DFT results

BEEF-vdW predicts that α-tungsten monoboride has a density of states within about 0.2 eV of the Fermi level of 0.306 states/eV per atom. LMBJ predicts that PdS2O5 (C2/c) (+2.4% biaxial strain in the (010) plane, other dimensions held) has a computed smallest direct gap of 1.776 eV. rMS-RPBEl predicts that MgTi3Fe4 (No. 166) (remark: doubtful) has a density of states within about 0.2 eV of the Fermi level of 0.917 states/eV per atom, a spin polarisation near the Fermi level of -27.15 % and a largest spin moment on one atom of 1.914 μB. r2SCAN predicts that Mn3Ge (No. 221) (shear strain of +3% between the [001] and [110] directions) has a net magnetic moment of 2.3 μB/atom. As measured, unstrained Mn3Ge (D0_22, I4/mmm) has a saturation moment per atom of 0.23 μB (298 K, composition Mn3.4Ge). TASK gives TlTaF6 (No. 148) a computed band gap of 6.2 eV. TASK predicts that Mg2NiCu3 (R-3m) has a density of states within about 0.2 eV of the Fermi level of 0.321 states/eV per atom. r2SCAN predicts that Cd5Hg3S8 (No. 156) (P3m1 chemical order, 12% hetero-pairs) has an onset of strong absorption (10 per μm) of 2.469 eV, a reflectance at 589 nm of 20.86 %, a refractive index at 589 nm of 2.635, an extinction coefficient at 589 nm of 0.322, a refractive index at 193 nm of 2.486 and an extinction coefficient at 193 nm of 1.081. PET-MAD-S 1.6+D3(BJ) (machine-learned potential) predicts that C5H5NTe3 (P-1) has a volume of 15 Å³/atom. HLE17 predicts that Cs3Au2I (C2/c) has a computed band gap of 3.5 eV. LDA gives Ba3MnSb2O6 (No. 164) a density of states within about 0.4 eV of the Fermi level of 0.216 states/eV per atom, a spin polarisation near the Fermi level of 9.12 % and a largest spin moment on one atom of 4.216 μB. r2SCAN predicts that Pb2CoWO6 (lead cobalt tungstate) (No. 12) has a net magnetic moment of 0.3 μB/atom. PET-OMat-S (machine-learned potential) predicts that GdCuSTe (No. 166) (-1% [0001] uniaxial strain) has a volume of 24 Å³/atom. PET-OMat-S (machine-learned potential) gives corundum-type titanium sesquioxide (No. 167) (-1.5% [1-100] uniaxial strain) a volume of 11 Å³/atom. In experiments on unstrained Ti2O3 (R-3c), the volume is 10.44 Å³/atom (diffraction). PET-OMat-S (machine-learned potential) gives Ti3VC2P2 (No. 187) (P-6m2 chemical order, 15% hetero-pairs) an energy relative to the P3m1 order of 2.768 meV/atom. PET-OMat-S (machine-learned potential) predicts that Zr3RuSi3 (No. 12) (remark: without LO-TO splitting) has a highest zone-center phonon frequency of 434 cm-1. PBEsol predicts that InAlTe2 (No. 62) has a lowest optical phonon at the zone centre (negative if imaginary) of 19.91 cm⁻¹, a reflectance at 589 nm of 50.27 %, a refractive index at 589 nm of 3.453, an extinction coefficient at 589 nm of 2.819, a refractive index at 193 nm of 1.004 and an extinction coefficient at 193 nm of 2.353.